Simulation summary

[DFT-r2SCAN] neodymium oxysulphide (P-3m1) (remark: doubtful: the cell isn't fully relaxed): calculated band gap = 1.5 eV; vs experiment: band gap 4.28 eV (optical band gap)
[DFT-PBEsol] TiCo2Ge (Fm-3m), (110) surface, 4.1 Å film: calculated band gap = 0.0 eV
[DFT (LDA)] Sc4GeBiTe2 (P2/m): calculated band gap = 0.0 eV
[DFT (LDA)] ZrNb5Au2 (P-4m2): calculated band gap = 0.0 eV
[DFT-HSE06] InBi3Te4 (I4/mmm): calculated band gap = 0.0 eV
[DFT-HSE06] BaSr2Zn (P4/mmm), (110) surface, 11.2 Å film: calculated band gap = 0.0 eV
[DFT-HSE06] MgPb3S2Se2 (R-3m), (10-10)-oriented surface, 4.7 Å thick: calculated band gap = 2.3 eV
[r2SCAN+D3(BJ)] Ta5Te2 (I4/mmm), 2D sheet, 2L: calculated band gap = 0.0 eV